Calculated properties

Compound	Space group	Case	experiment	Method	Remark	Result
triclinic FeGe(OH)$_6$	No. 1	-	-	revPBE+D3	D3 may have made this false	spin magnetic moment of Fe 3.42 Bohr magnetons
Bi4O3(BO3)2	P21/c	-	-	HSEsol	-	ε$_∞$ 4.78
α-K$_2$Hg$_3$Sn$_2$S$_8$	-	structure from r2SCAN with the rVV10 vdW correction	band gap 2.39 eV (α, orthorhombic)	DFT-HSE06	-	calculated E$_{gap}$ 2.16 eV
orthorhombic Ru$_2$Si$_3$	No. 60	-	volume 13.45 Å³/atom (diffraction)	BEEF-vdW	-	volume per atom 14.0 Å³ per atom
ZrO2	P42/nmc	-	static permittivity 26 (tetragonal, ceramic, 298 K, at 100 kHz)	r2SCANh	-	low-frequency dielectric constant 49.9
trigonal CsNO$_3$	No. 144	-	volume 17.70 Å³/atom (diffraction)	DFT-r2SCAN	-	volume per atom 17.8 Å³ per atom
FeO	Fm-3m	-	ordered moment 4.03 μB (for Fe, for the composition Fe₀.₉₉O, at 8 K, by neutron diffraction, on a powder)	BLYP	-	spin magnetic moment of Fe 3.36 Bohr magnetons
defect chalcopyrite HgIn$_2$Te$_4$	-	-	band gap 0.86 eV (defect chalcopyrite, 298 K, structure assignment uncertain)	r2SCAN+rVV10, corrected for spin-orbit coupling	-	calculated lowest direct bandgap 0.70 eV
double hexagonal close-packed La	-	-	a = 3.77, c = 12.131 Å (hexagonal)	PBE0	-	a 3.830 Å; c lattice constant 12.306 Å
barite-type PbSO$_4$	-	-	a = 8.48 Å (synchrotron powder XRD, on the paper's own axes)	vdW-DF-cx	-	a 8.434 Å; b lattice parameter 5.388 Å; c lattice constant 6.957 Å
vulcanite CuTe	No. 59	-	a = 3.149, b = 4.086, c = 6.946 Å (on the paper's own axes)	rev-vdW-DF2	-	a 3.215 Å; b lattice parameter 4.000 Å; c lattice constant 7.060 Å
Heusler Ni2HfAl	Fm-3m	-	a = 6.081 Å (Cu2MnAl type)	rev-vdW-DF2	-	a 6.057 Å
bertrandite (Be$_4$Si$_2$O$_7$(OH)$_2$)	-	-	volume 8.94 Å³/atom (diffraction)	PBE0	-	volume per atom 9.0 Å³ per atom
tetragonal La$_5$Si$_3$	No. 140	-	volume 28.05 Å³/atom (diffraction)	revTPSS	-	volume per atom 27.2 Å³ per atom
antiferroelectric orthorhombic NaNbO$_3$	No. 57	-	formation enthalpy -1315.9 kJ/mol, or -2.7277 eV/atom (298 K)	optB88-vdW	-	formation energy per atom -2.77 eV per atom
B2 CsCl	-	-	bulk modulus 18 GPa (CsCl structure, 298 K, adiabatic)	HSEsol	-	bulk modulus B 19 GPa
thio-LISICON Li$_4$GeS$_4$	-	-	volume 18.59 Å³/atom (diffraction)	revPBE	-	volume per atom 19.8 Å³ per atom
ZnTe	F-43m	-	formation enthalpy -119.3 kJ/mol, or -0.6182 eV/atom (298 K)	MS2	-	formation energy per atom -0.41 eV per atom
B1 BaSe	-	-	smallest direct gap 3.66 eV (NaCl structure, 2 K, at X)	r2SCAN0	-	calculated lowest direct bandgap 3.98 eV
FeSi-type PtAl	-	-	-	AM05	-	volume per atom 14.4 Å³ per atom
AlSb	F-43m	-	zone-centre TO phonon 319 cm⁻¹ (300 K)	revPBE+D3	-	zone-centre transverse optical phonon frequency 324 cm^-1
L12 NbRh$_3$	-	-	-	HSE06+D3	-	G$_{iso}$ 194 GPa; Young's modulus of a randomly oriented polycrystal 484 GPa; isotropic Poisson ratio ν 0.247; single-crystal elastic constant C11 515 GPa; single-crystal elastic constant C12 221 GPa; single-crystal elastic constant C13 221 GPa
baghdadite (Ca$_3$ZrSi$_2$O$_9$)	-	-	-	B3LYP	-	calculated lowest direct bandgap 6.70 eV
CuF	F-43m	-	-	HSEsol	-	calculated E$_{gap}$ 0.28 eV
cubic Laves phase GdPt$_2$	-	-	formation enthalpy -299.9 kJ/mol (powder, direct synthesis calorimetry)	HSE06, corrected for spin-orbit coupling	-	formation energy per atom -1.15 eV per atom
skutterudite Ru₄CeSb₁₂	-	-	-	r2SCAN+rVV10	-	crystal cohesive energy 4.20 eV per atom
crednerite CuMnO$_2$	-	-	-	B3LYP	-	calculated lowest direct bandgap 2.98 eV
galena (PbS)	No. 225	-	zone-centre TO phonon 70 cm⁻¹ (far-infrared spectroscopy)	r2SCAN0	negative for an imaginary frequency, though too near zero to be told from a real one	zone-centre transverse optical phonon frequency -13.2 cm^-1
rutile FeF$_2$	No. 136	-	volume 12.16 Å³/atom (diffraction)	BLYP	-	volume per atom 12.8 Å³ per atom
rocksalt HfN	No. 225	-	volume 11.53 Å³/atom (diffraction)	DFT-HSE06	-	volume per atom 11.5 Å³ per atom
LaRu4P12	Im-3	-	-	BEEF-vdW	-	single-crystal elastic constant C33 282 GPa; single-crystal elastic constant C44 102 GPa; single-crystal elastic constant C66 102 GPa
B1 YS	-	-	longitudinal speed of sound 5.794 km/s (single crystal, isotropic average of ultrasonic single-crystal elastic constants), transverse speed of sound 3181 m/s (NaCl type, polycrystal), Debye temperature 370 K (from elastic constants, calculated from measured sound velocities, sound velocity)	DFT-r2SCAN	-	longitudinal wave velocity v$_l$ 5.88 km/s; v$_T$ 3.18 km/s; characteristic Debye temperature Θ 363 K